MACE-MPA-0 (machine-learned potential) predicts that VCoP2 [P63/mmc] has a bulk modulus B0 of 197 GPa.
PET-MAD-S 1.6 (machine-learned potential) predicts that Ge3SnSi2N8 [Pm] has a bulk modulus B0 of 168 GPa.
GFN1-xTB (tight binding) predicts that Al6InP5As2 [Imm2] has a bulk modulus B0 of 68 GPa.
SevenNet-0 (machine-learned potential) predicts that HfZrGe2O8 [I-4] has a bulk modulus B0 of 208 GPa.
PET-OMat-S (machine-learned potential) gives Sc [Fm-3m] a bulk modulus B0 of 49 GPa. Experimentally, Sc (P63/mmc) has a bulk modulus of 54.6 GPa (298 K).
SevenNet-l3i5 (machine-learned potential) predicts that B3 zinc oxide has a bulk modulus B0 of 136 GPa. Experiment gives ZnO (wurtzite, P63mc) a bulk modulus of 142.4 GPa.
PET-OMAD-S (machine-learned potential) predicts that ZrHf3CN3 [R3m] has a bulk modulus B0 of 250 GPa.
PET-MAD-S 1.6+D3(BJ) (machine-learned potential) predicts that Mg2AsBr [R3m] has a bulk modulus B0 of 32 GPa.
PET-MAD-S 1.6 (machine-learned potential) gives ordered Hf1.5Ti0.5MoN3 [P-62m] a bulk modulus B0 of 255 GPa.
rigid-ion Morse (force field) gives ordered Mg0.25Zn0.75O [P-43m] a bulk modulus B0 of 143 GPa.
SevenNet-l3i5+D3(BJ) (machine-learned potential) gives MgZn3F8 [Immm] a bulk modulus B0 of 102 GPa.
GGA-PBE predicts that NiPtCo2Fe2 [P4/mmm] has a bulk modulus B0 of 197 GPa.
GGA-PBEsol predicts that Nb2Si3C5 [Imm2] has a bulk modulus B0 of 201 GPa.
PET-OMat-S (machine-learned potential) gives beta-cobalt a bulk modulus B0 of 169 GPa. Experimentally, it has a bulk modulus of 182 GPa (300 K).
GGA-PBE gives TiZrBiNaO6 [Cm] a bulk modulus B0 of 46 GPa.
MACE-MPA-0 (machine-learned potential) gives ordered Ta0.5Nb0.5As1.5P0.5 [Cm] a bulk modulus B0 of 147 GPa.
SevenNet-l3i5 (machine-learned potential) predicts that BiSb5As6 [Cm] has a bulk modulus B0 of 27 GPa.
MACE-MPA-0 (machine-learned potential) predicts that La2YAlO6 [R-3] has a bulk modulus B0 of 147 GPa.
GGA-PBE predicts that HfRbKCl6 [F-43m] has a bulk modulus B0 of 11 GPa.
PET-MAD-S 1.6 (machine-learned potential) predicts that ordered Sc0.6Al0.4N [Immm] has a bulk modulus B0 of 216 GPa.
MACE-MPA-0 (machine-learned potential) gives ordered MoAs0.5P0.5 [Pmn21] a bulk modulus B0 of 210 GPa.
PET-MAD-S 1.6 (machine-learned potential) gives ordered Sc0.6Al0.3In0.1N [Pm] a bulk modulus B0 of 213 GPa.
PET-MAD-S 1.6 (machine-learned potential) gives HfTi2CN2 [Imm2] a bulk modulus B0 of 244 GPa.
MACE-MPA-0 (machine-learned potential) predicts that GaAl2In3P2As4 [C2] has a bulk modulus B0 of 66 GPa.